{"compound": "zirconium disulphide (ZrS2)", "space_group": "P2_1/c, no. 14", "method": "GGA-PBEsol", "harmonic average of the effective mass of holes over crystal directions [m₀]": 0.434}
{"compound": "LaScHf2O7", "space_group": "C2/c, no. 15", "system": "33% unlike-species pairs, C2 ordering", "method": "GGA-PBEsol", "remark": "doubtful", "harmonic average of the effective mass of holes over crystal directions [m₀]": 1.905}
{"compound": "Co2Ni5Al7", "space_group": "P2/m, no. 10", "method": "MEAM (force field)", "average volume per atom [Å3/atom]": 11.9}
{"compound": "Ba2H3NO6", "space_group": "P-62m, no. 189", "system": "-1% [0001] uniaxial strain", "method": "GGA-PBEsol", "average volume per atom [Å3/atom]": 12.8, "measured": "unstrained Ba2H3NO6 (P-62m): volume 13.09 Å³/atom (150 K, diffraction)"}
{"compound": "CoVO4", "space_group": "Cmmm, no. 65", "system": "(010) in-plane biaxial strain of -1%", "method": "GGA-PBEsol", "calculated E_g [eV]": 0.00}
{"compound": "diyttrium triselenide (Y2Se3)", "system": "2D slab", "method": "GGA-PBE", "E_f [eV per atom]": -1.84}
{"compound": "zinc tin trioxide (ZnSnO3)", "space_group": "R32, no. 155", "method": "SCAN", "electron effective mass [m₀]": 0.20}
{"compound": "K2CdSe2O6", "space_group": "R-3m", "method": "r2SCAN meta-GGA", "unit-cell edge length a [angstrom]": 5.711, "lattice parameter c [angstrom]": 18.92, "ρ_calc [g/cm3]": 4.144, "average nearest-neighbor distance ⟨d_NN⟩ [angstrom]": 1.959, "measured": "a = 5.697, c = 18.949 Å (298 K, diffraction)"}
{"compound": "NbNi9Al2", "space_group": "P4/mmm, no. 123", "system": "-1.5% [100] uniaxial strain", "method": "GGA-PBEsol", "average volume per atom [Å3/atom]": 11.2}
{"compound": "ordered GaP0.75As0.25", "space_group": "Amm2, no. 38", "method": "SevenNet-l3i5 (machine-learned potential)", "remark": "without LO-TO splitting", "maximum zone-center phonon frequency (no LO-TO splitting) [cm^-1]": 340}
{"compound": "MnGa4", "space_group": "Im-3m", "method": "r2SCAN meta-GGA", "magnetic moment [μ_B/atom]": 0.00}
{"compound": "AlBNSb", "space_group": "P-6m2, no. 187", "system": "using the AlBNAs cell parameters", "method": "PBE+D3(BJ)", "remark": "doubtful", "elastic modulus C11 [GPa]": 508.0, "elastic modulus C12 [GPa]": 333.2, "elastic modulus C13 [GPa]": 22.56, "elastic modulus C33 [GPa]": 35.31, "elastic modulus C44 [GPa]": -3.03}
{"compound": "Mg5ZnO6", "space_group": "C2/m", "system": "-1% biaxial strain in the (001) plane", "method": "GGA-PBE", "average volume per atom [Å3/atom]": 9.5}
{"compound": "MoCoSi", "space_group": "F-43m", "method": "r2SCAN meta-GGA", "DOS near E_F (about ±0.2 eV) [states/eV per atom]": 1.023, "Fermi velocity averaged over the Fermi surface [10⁵ m/s]": 1.957, "spin polarization near the Fermi level [%]": 85.57, "largest atomic spin magnetic moment [μ_B]": 0.494}
{"compound": "GeSi2O6", "space_group": "C2, no. 5", "system": "(001) in-plane biaxial strain of +1.2%", "method": "GGA-PBEsol", "calculated lowest direct band-gap energy E_dir [eV]": 4.885}
{"compound": "chlorargyrite (silver monochloride)", "method": "PW91", "remark": "doubtful: it includes the strain energy of another functional's geometry", "relative total energy (Cmcm phase taken as zero) [meV/atom]": -35.60}
{"compound": "LiFeF4", "space_group": "I41/amd", "method": "GGA-PBE", "remark": "not the ground state", "electron effective mass [m₀]": 4.99}
{"compound": "Ba2GeMoO6", "space_group": "P4/mmm", "method": "MACE-MPA-0 (machine-learned potential)", "elastic modulus C44 [GPa]": 82.46}
{"compound": "AgInSeS", "space_group": "I2_12_12_1, no. 24", "method": "PET-MAD-S 1.6+D3(BJ) (machine-learned potential)", "average volume per atom [Å3/atom]": 25.6}
{"compound": "Bi2CoAlO6", "space_group": "P4/mmm, no. 123", "method": "LAK", "magnetic moment [μ_B/atom]": 0.00}
{"compound": "ordered Ga0.75Al0.25As", "space_group": "Amm2, no. 38", "system": "[001] axis strained by -4.5%, remaining dimensions unchanged", "method": "GGA-PBE", "harmonic average of the effective mass of holes over crystal directions [m₀]": 0.105, "E_strain [meV/atom]": 15.96, "axial stress under uniaxial loading (tensile positive) [GPa]": -4.784}
{"compound": "ZrNbMn", "space_group": "Imma, no. 74", "system": "+0.8% [001] uniaxial strain", "method": "SevenNet-0 (machine-learned potential)", "remark": "doubtful: it relaxed to a cell whose proportions differ from the given one's by over 8%", "E_strain [meV/atom]": 0.144, "axial stress under uniaxial loading (tensile positive) [GPa]": 0.323}
{"compound": "Ag2CuTi", "space_group": "P4/mmm, no. 123", "system": "external pressure of 16 GPa", "method": "r2SCAN meta-GGA", "magnetic moment [μ_B/atom]": 0.53}
{"compound": "yttrium orthotantalate (YTaO4)", "space_group": "P2_1, no. 4", "system": "(001) in-plane biaxial strain of +2.4%", "method": "HSE06@PBE", "calculated E_g [eV]": 4.91, "measured": "unstrained YTaO4 (phase not stated): optical gap 5.0 eV (luminescence excitation spectrum)"}
{"compound": "Lu2ZrN2S2", "space_group": "P-6m2, no. 187", "system": "using the Y2ZrN2S2 cell parameters", "method": "vdW-DF-cx", "harmonic average of the effective mass of holes over crystal directions [m₀]": 0.234}
{"compound": "CSi3O8", "space_group": "C2/m", "method": "r2SCAN meta-GGA", "electron effective mass [m₀]": 0.68}
{"compound": "MgLaTiO4", "space_group": "I4mm, no. 107", "method": "TPSS", "remark": "doubtful: it includes the strain energy of another functional's geometry", "E_f [eV per atom]": -2.68}
{"compound": "MgCdCu2O4", "space_group": "Pm, no. 6", "system": "62% unlike-species pairs, Pm ordering", "method": "PBE+D3", "largest atomic spin magnetic moment [μ_B]": 0.577}
{"compound": "wurtzite Si0.5Ge0.5", "system": "initialized in the wurtzite phase", "method": "rVV10", "calculated lowest direct band-gap energy E_dir [eV]": 0.371}
{"compound": "WGeSi2O8", "space_group": "Pm", "method": "GGA-PBEsol", "remark": "doubtful: it includes the strain energy of another functional's geometry", "E_f [eV per atom]": -2.23}
{"compound": "ordered Ta0.25Nb0.75O2", "space_group": "Pmmm, no. 47", "method": "GGA-PBE", "DOS near E_F (about ±0.4 eV) [states/eV per atom]": 0.464}
{"compound": "B4 magnesium monoxide", "system": "(0001) in-plane biaxial strain of +1.5%", "method": "GW (G₀W₀@PBE)", "calculated E_g [eV]": 5.37, "measured": "unstrained MgO (Fm-3m): band gap 7.6 eV"}